{"compound": "Ni2PtAl3", "space_group": "P3m1", "method": "LDA", "density of states within about 0.2 eV of the Fermi energy [states/eV per atom]": 0.502}
{"compound": "L12-ordered CoPt3", "system": "+1.5% axial strain in the [110] direction", "experiment": "unstrained CoPt3 (Pm-3m): volume = 14.06 Å³/atom (diffraction)", "method": "PBEsol", "cell volume per atom [Å³/atom]": 14.1}
{"compound": "Mg2Hg2Se3Te", "space_group": "R3m", "method": "PET-OMat-S (machine-learned potential)", "E_form [eV per atom]": -0.68}
{"compound": "AgP2VS6", "space_group": "P2/c", "method": "M06-SX", "highest spin magnetic moment among all atomic sites [μ_B]": 1.975}